## rhombohedral perovskite cesium germanium bromide
r²SCAN results
theoretical E$_{g}$ (direct): 1.56 eV

## defect chalcopyrite mercury indium selenide, on the r2SCAN+rVV10 structure
G0W0 and the Wannier-Mott model, for the lowest exciton, which may be dark or indirect results
remark: with the binding by the Wannier–Mott model
theoretical optical gap E$_{opt}$: 1.62 eV
measured: band gap = 1.45 eV

## monoclinic barium pentatitanate (BaTi$_{5}$O$_{11}$) [No. 14]
B3LYP results
total (electronic + ionic) dielectric constant: 60.3
measured: static permittivity = 41 (ceramic, at 10 GHz, hot pressed)

## Tl2Cd2(SO4)3 [P213]
revPBE+D3 results
remark: D3 may have made this false
V/N: 15.6 Å³/atom
measured: volume = 14.89 Å³/atom (295 K, diffraction)